First-principles data

Crystal	Space group	System	Functional	Remark	Result	lab value
CsRbO2	Pmmm	2 + 2 superlattice	PBEsol	-	energy of formation -1.1 eV/atom	-
BiSbSe2Te	-	free-standing 2D crystal	HSEsol	-	theoretical band gap 1.3 eV	-
LuZr	P-6m2	1 + 1 superlattice	r²SCAN+rVV10	-	density of states within about 0.4 eV of the Fermi level 1.158 states/eV per atom	-
Hf2SnSiO8	Pc, no. 7	2:2 superlattice	PW91	-	mean electron mass 0.46 m_e	-
TiSe	Pnma, no. 62	-	PBEsol	doubtful: the average over energy may be far from the value at the Fermi level itself, and can even change the other way	density of states within about 0.4 eV of the Fermi level 0.615 states/eV per atom	-
In3PAs2	Imm2, no. 44	-	PBE+D3	-	energy of formation -0.3 eV/atom	-
LaPd2Ga2	P4/nmm, no. 129	-	rVV10	doubtful: it includes the strain energy of another functional's geometry	energy of formation -0.8 eV/atom	-
Cs2CdPbBr6	P4/mmm, no. 123	1:1 superlattice	PET-OMAD-S (machine-learned potential)	-	bulk modulus 23 GPa	-
SrLaPd4Ge4	P4/mmm, no. 123	1:1 superlattice	PBE	-	density of states within about 0.4 eV of the Fermi level 0.605 states/eV per atom	-
cubic BaPbO3	Pm-3m	-	PBEsol	-	volume 16 Å³/atom	BaPbO3 (C2/m): volume = 15.47 Å³/atom (diffraction)
TiSe2	-	free-standing 2D crystal	optB88-vdW	-	work function 5.5 eV	-
KLaHfTiO6	Pm, no. 6	1:1 superlattice	SevenNet-0+D3(BJ) (machine-learned potential)	-	volume 13 Å³/atom	-